Simulation summary

Hf2TaNbC4 (space group Imma), 46% unlike-species pairs, Imma ordering by PET-MAD-S 1.6 (machine-learned potential) → cell volume per atom 11.7 Å^3/atom
Ta2VC2Si (space group I4mm) by GGA-PBEsol → cell volume per atom 13.0 Å^3/atom
AgCuSn2 (space group P-3m1) by SevenNet-0 (machine-learned potential) → frequency of the lowest Γ-point optical mode (negative values denote imaginary frequencies) 32.22 1/cm
Zn2HfPbO6 (space group R3) by optB86b-vdW (remark: doubtful) → harmonic average of the effective mass of holes over crystal directions 3.316 m₀
Pt2AgZn (space group P4/mmm) by PET-OMAD-S (machine-learned potential) → K0 178 GPa
NbMoS4 (space group P-3m1), -1.6% biaxial strain in the (0001) plane by r2SCAN+D3(BJ) → cell volume per atom 18.1 Å^3/atom
AlGa (space group P4/mmm), under 4 GPa pressure by DFT-LDA → Fermi velocity averaged over the Fermi surface 15.41 10⁵ m/s
GeTaVS6, sheet, +1.5% uniaxial strain in its plane, at right angles to a shortest lattice vector by GGA-PBEsol → electron affinity 5.42 eV
Ti4NiCu3Al4 (space group Pm) by PET-OMat-S (machine-learned potential) (remark: without LO-TO splitting) → highest-frequency Γ mode without LO–TO splitting 503 1/cm
rock-salt NaF (space group Fm-3m) by PET-OMat-S (machine-learned potential) → cell volume per atom 12.9 Å^3/atom [experimental value: volume = 12.49 Å³/atom (341 K, diffraction)]
TiPtSi (space group F-43m), (001) in-plane biaxial strain of -2.4%, no out-of-plane cell relaxation by PW91 → computed Eg (direct) 1.642 eV
zirconium silicate (ZrSiO4) (space group Cmmm) by DFT-LDA → computed Eg (direct) 1.319 eV
Au2InSnSb2 (space group R3m), -0.75% uniaxial strain along [0001] by PET-OMAD-S (machine-learned potential) → E(ε) − E(0) 0.591 meV per atom, uniaxial tensile stress (negative in compression) -0.157 GPa
ZrTaTi6Si8 (space group Pmm2) by r²SCAN → near-Fermi-level density of states (DOS, window half-width ≈ 0.4 eV) 0.546 states/eV per atom
InGa2BAs4 (space group P3m1) by GFN1-xTB (tight binding) (remark: without LO-TO splitting) → highest-frequency Γ mode without LO–TO splitting 562 1/cm
Nb2CN (space group Imma) by optB86b-vdW → near-Fermi-level density of states (DOS, window half-width ≈ 0.4 eV) 0.373 states/eV per atom
In2PAs (space group P3m1) by GFN1-xTB (tight binding) → GH 19.57 GPa, Hill-averaged Young's modulus 53.01 GPa, elastic stiffness constant C11 88.33 GPa, elastic stiffness constant C12 48.88 GPa, elastic stiffness constant C13 40.54 GPa, elastic stiffness constant C33 109.3 GPa
Ru2GeSi (space group P4/mmm), biaxially strained by -2% in the (110) plane by r²SCAN → near-Fermi-level density of states (DOS, window half-width ≈ 0.2 eV) 0.142 states/eV per atom, E(ε) − E(0) 13.88 meV per atom, avg. in-plane stress (+ = tension) -8.714 GPa
Ge4SSe3 (space group Pm), -2.4% biaxial strain in the (001) plane by rev-vdW-DF2 (remark: doubtful: the gap is so narrow that the bands may be inverted) → average electron effective mass 0.22 m₀
β-germanium nitride by RPBE+D3 (remark: doubtful: it includes the strain energy of another functional's geometry) → E_form 0.05 eV per atom [experimental value: Ge3N4 (phase not stated): formation enthalpy = -15.7 kcal/mol (298 K)]
platinum disulfide (PtS2), nanosheet by DFT-LDA → mean 2D Young's modulus 82.86 N/m
BiSbNi2O6 (space group R3) by PBE+U → cell volume per atom 12.3 Å^3/atom
Ca2CuB2O6 (space group R-3m), under 12 GPa pressure by PW91 → near-Fermi-level density of states (DOS, window half-width ≈ 0.4 eV) 0.188 states/eV per atom, spin polarisation near the Fermi level -79.56 %, maximum local spin moment 0.656 μB
HfNb4C5 (space group R-3m), +2.4% biaxial strain in the (0001) plane by MACE-MPA-0 (machine-learned potential) → cell volume per atom 11.9 Å^3/atom